Calculations on rhombohedral Al4 N1 P3 in R3m with DFT (r2SCAN) yield a volume of 17.8 Å³ per atom.
Calculations on GaAl3N4 in P3m1 with PET-OMat-S (machine-learned potential) yield a mean lattice thermal conductivity at 300 K of 136.2 W/(m K), a lattice thermal conductivity across the c axis at 300 K of 168.4 W/(m K), a lattice thermal conductivity along the c axis at 300 K of 71.63 W/(m K) and a mean lattice thermal conductivity at 300 K with a single isotope of each element of 141.4 W/(m K).
With DFT (PBEsol), we obtain for trigonal Cu1 S2 Sc1 in P3m1 (+1.6% [0001] uniaxial strain, lateral dimensions fixed) a hole mass (harmonic mean over directions) of 0.414 m_e, an energy relative to the unstrained cell of 2.052 meV/atom and a uniaxial stress, positive in tension of 2.546 GPa.
Calculations on rhombohedral ordered Mg0.5Zn0.5O in R-3m with HSE06@PBE yield a calculated band gap of 4.47 eV. Experimentally, Mg0.5Zn0.5O (alloy) has a band gap of 4.5 eV (film).
Calculations on ferroselite (iron diselenide) (biaxial ε∥ = -1.2%, (100) plane) with PET-MAD-S 1.6 (machine-learned potential) yield a mean lattice thermal conductivity at 300 K of 29.22 W/(m K) and a mean lattice thermal conductivity at 300 K with a single isotope of each element of 34.79 W/(m K). Experimentally, unstrained FeSe2 (Pnnm) has a thermal conductivity of 7.96 W/(m K) (polycrystal, 99.7% dense, 300 K, less the electrons' part, laser flash).
With HSE06@PBE, we obtain for rutile SnO2 in P42/mnm (+2.25% biaxial strain in the (001) plane) a calculated band gap of 2.53 eV. Experiment gives SnO2 (P42/mnm) a band gap of 3.6 eV (n-type).
With DFT (PBE), we obtain for face-centered cubic titanium (biaxial ε∥ = -0.8%, (111) plane) a density of states within about 0.2 eV of the Fermi level of 1.707 states/eV per atom, a mean Fermi velocity of 3.408 10⁵ m/s, a Drude plasma energy (mean over directions) of 5.813 eV, a Drude plasma energy (in the basal plane) of 5.784 eV, a Drude plasma energy (along c) of 5.871 eV and a resistivity times mean free path, ρλ (mean over directions) of 5.434 10⁻¹⁶ Ω m². Measurements on unstrained Ti (P63/mmc) find a plasma energy of 2.52 eV (Drude fit by eye to infrared optical constants).
With hybrid DFT (HSE06), we obtain for tetragonal ordered Sn0.5Ge0.5Se2 in I-4 a calculated smallest direct gap of 2.041 eV.
Calculations on fcc silver with DFT (r2SCAN) yield a mean Fermi velocity of 14.68 10⁵ m/s, a Drude plasma energy (mean over directions) of 9.333 eV and a resistivity times mean free path, ρλ (mean over directions) of 8.516 10⁻¹⁶ Ω m². In experiments on it, the plasma energy is 9 eV (approximate, Drude plasma energy).
Calculations on cubic ordered Rb0.5K0.5MgF3 in Fm-3m with DFT (PBEsol) yield an energy of formation of -3.30 eV per atom.
With rSCAN, we obtain for SnGeSSe in R3m (remark: without LO-TO splitting) a top optical phonon of 235 cm⁻¹.
Calculations on B1 scandium antimonide (at 4.5 GPa) with DFT (PBEsol) yield a lattice constant a of 5.701 Å, a density of 5.975 g/cm³, a mean distance to the nearest neighbour of 2.851 Å, a shortest distance from Sc to its first shell of neighbours of 2.851 Å, a longest distance from Sc to its first shell of neighbours of 2.851 Å and a change in volume of -5.458 %. Measurements on ScSb (NaCl type, Fm-3m) at ambient pressure find a = 5.859 Å.